{"formula": "Zn2MgO3", "sg": "#8", "case": "neutral zinc-on-magnesium antisite (site 2 of 2), 36-atom supercell, elemental reference states", "xc": "r²SCAN+rVV10", "formation enthalpy [eV]": 2.46}
{"formula": "WHfLi2O6", "sg": "#146", "case": "neutral lithium vacancy (3-fold site), 40-atom supercell, elemental reference states", "xc": "GGA-PBE", "formation enthalpy [eV]": 4.81}
{"formula": "1T-CrTe2", "sg": "P-3m1", "xc": "rev-vdW-DF2", "atomic volume [Å³/atom]": 25.2}
{"formula": "YB4", "sg": "P4/mbm", "case": "(100) surface, 7.0 Å film", "xc": "r²SCAN", "remark": "doubtful: it includes the strain energy of another functional's geometry", "surface energy [J/m2]": 2.57}
{"formula": "Al3ScO6", "sg": "#164", "case": "neutral scandium vacancy, 40-atom supercell, elemental reference states", "xc": "SCAN", "remark": "doubtful: it includes the strain energy of another functional's geometry", "formation enthalpy [eV]": 14.24}
{"formula": "4H-SnS2", "sg": "P63mc", "case": "sheet, 1 layer", "xc": "RPBE+D3", "electron affinity [eV]": 5.03, "experiment": "SnS2 (P-3m1): electron affinity 4.24 eV"}
{"formula": "Ru", "sg": "Fm-3m", "case": "neutral N interstitial, 27-atom cell, from the pure elements", "xc": "GGA-PBEsol", "formation enthalpy [eV]": 0.26}
{"formula": "FeZnTe2", "sg": "#164", "xc": "GGA-PBEsol", "DOS near E_F (about ±0.2 eV) [states/eV per atom]": 0.337, "Fermi-surface average of v_F [10⁵ m/s]": 4.457}
{"formula": "vulcanite (CuTe)", "sg": "#59", "case": "two-dimensional crystal, 2-layer-thick film", "xc": "PBE+D3(BJ)", "DOS near E_F (about ±0.2 eV) [states/eV per atom]": 0.356}
{"formula": "MoTiN2", "sg": "#194", "xc": "LDA", "DOS near E_F (about ±0.4 eV) [states/eV per atom]": 0.518}
{"formula": "ZrHfBe10", "sg": "#191", "xc": "PET-OMAD-S (machine-learned potential)", "ΔH_f [eV per atom]": -0.24}
{"formula": "MoGeSi", "sg": "#11", "xc": "PET-OMAD-S (machine-learned potential)", "atomic volume [Å³/atom]": 14.7}
{"formula": "SiGe", "sg": "P63/mmc", "xc": "GGA-PBEsol", "lattice parameter a [Å]": 3.925, "cell parameter along the c axis [Å]": 12.83}
{"formula": "PtAl5Th2", "sg": "#38", "xc": "r²SCAN", "mass density [g/cc]": 7.883, "average nearest-neighbour interatomic distance [Å]": 2.778, "lattice constant b [Å]": 6.656, "cell parameter along the c axis [Å]": 11.37, "mean interatomic distance between platinum and its 12 nearest neighbouring atoms [Å]": 3.053, "mean interatomic distance between aluminum and its 12 nearest neighbouring atoms [Å]": 3.078}
{"formula": "Sn2HfS6", "sg": "#148", "case": "two-dimensional crystal, 1L", "xc": "GGA-PBE", "remark": "doubtful: it includes the strain energy of another functional's geometry", "ΔH_f [eV per atom]": -0.73}
{"formula": "NiCoFe (100) surface", "sg": "#12", "case": "17.8 Å thick film", "xc": "r²SCAN", "net magnetic moment μ [μB/atom]": 1.69}
{"formula": "Ga3InPAs2Sb", "sg": "#25", "xc": "GGA-PBEsol", "bulk modulus B_0 [GPa]": 64}
{"formula": "AlBP2 (100) surface", "sg": "#12", "case": "17.6 Å thick film", "xc": "GGA-PBEsol", "surface energy [J/m2]": 0.76}
{"formula": "W2Se3Te", "sg": "Pmc21", "case": "sheet, 2 layers", "xc": "r²SCAN", "calculated VBM–CBM gap [eV]": 1.14}
{"formula": "K2AgBi", "sg": "Cmcm", "xc": "r²SCAN", "remark": "doubtful: it includes the strain energy of another functional's geometry", "ΔH_f [eV per atom]": -0.41}
{"formula": "ReMo3S7Te", "sg": "#156", "xc": "r²SCAN", "DOS near E_F (about ±0.4 eV) [states/eV per atom]": 0.174}
{"formula": "CsCl-type FeCo (110) surface", "case": "12.1 Å thick film", "xc": "GGA-PBEsol", "remark": "doubtful: it includes the strain energy of another functional's geometry", "surface energy [J/m2]": 2.60}
{"formula": "VCrP2 (010) surface", "sg": "#44", "case": "4.7 Å thick film", "xc": "WC", "remark": "doubtful", "vacuum work function [eV]": 4.74}
{"formula": "TaHfB2 (110) surface", "sg": "#123", "case": "7.0 Å thick film", "xc": "GGA-PBEsol", "vacuum work function [eV]": 5.04}
{"formula": "Al2CuPt (001) surface", "sg": "#4", "case": "4.8 Å thick film", "xc": "GGA-PBEsol", "surface energy [J/m2]": 1.23}
{"formula": "Mo3S4Se2", "sg": "#8", "xc": "LDA", "calculated E_g (direct) [eV]": 1.076}
{"formula": "GaInP2 (11-20) surface", "sg": "#156", "case": "6.1 Å thick film", "xc": "GGA-PBE", "surface energy [J/m2]": 0.57}
{"formula": "SnRb2ClI5", "sg": "#107", "xc": "AM05", "ΔH_f [eV per atom]": -1.03}
{"formula": "HfTiCN", "sg": "#160", "case": "neutral oxygen in an interstitial position, 28-atom supercell, elemental reference states", "xc": "r²SCAN", "remark": "doubtful", "formation enthalpy [eV]": 0.36}
{"formula": "Ga3InN4", "sg": "#38", "case": "neutral hydrogen in an interstitial position, biaxial ε_∥ = -0.5% in (010) ({110} in cubic indices), 32 atoms/cell", "xc": "SCAN", "calculated largest energy gap near the Fermi level [eV]": 1.066, "calculated E_LUMO − E_HOMO [eV]": 0.000, "experiment": "In0.25Ga0.75N (alloy, wurtzite, P63mc): band gap 2.71 eV (film, spectroscopic ellipsometry)"}
{"formula": "AuAg3", "case": "(0001) film, about 10 Å thick, with In for the outermost Ag", "xc": "GGA-PBEsol", "DOS near E_F (about ±0.2 eV) [states/eV per atom]": 0.311}
{"formula": "InGaTe2", "sg": "P-6m2", "case": "Hg substituting for In, 1 in 8", "xc": "PBE+D3(BJ)", "lattice parameter a [Å]": 4.198, "cell parameter along the c axis [Å]": 16.57, "average distance from the dopant site to its 4 nearest neighbors [Å]": 2.820, "volume change per atom [%]": -1.407}